Computed values

r²SCAN predicts that tetragonal KN3 [I4/mcm] has a volume of 16.3 A^3/atom. When KN3 (I4/mcm) is measured, the volume is 16.62 Å³/atom (diffraction).
r²SCAN gives rhombohedral Re3Li2RbO12 [R-3] a volume of 17.0 A^3/atom.
r²SCAN gives rhombohedral Rh3Ca2Sb [R-3m] a volume of 19.0 A^3/atom.
r²SCAN+rVV10 gives orthorhombic Sr3P4 [Fdd2] a volume of 25.7 A^3/atom. Experiment gives Sr3P4 (Fdd2) a volume of 25.90 Å³/atom (diffraction).
r²SCAN gives orthorhombic Gd2SrB2N4 [Immm] a volume of 13.1 A^3/atom.
r²SCAN gives NaZnSb [P4/nmm] a volume of 24.2 A^3/atom. Measurements on NaZnSb (P4/nmm) find a volume of 24.61 Å³/atom (diffraction).
r²SCAN predicts that hexagonal LaF3 [P63/mmc] has a volume of 13.8 A^3/atom. In the lab, it shows a volume of 13.70 Å³/atom (diffraction).
r²SCAN predicts that cubic PtSe2 [Fd-3m] has a volume of 23.9 A^3/atom. In the lab, PtSe2 (P-3m1) shows a volume of 20.18 Å³/atom (diffraction).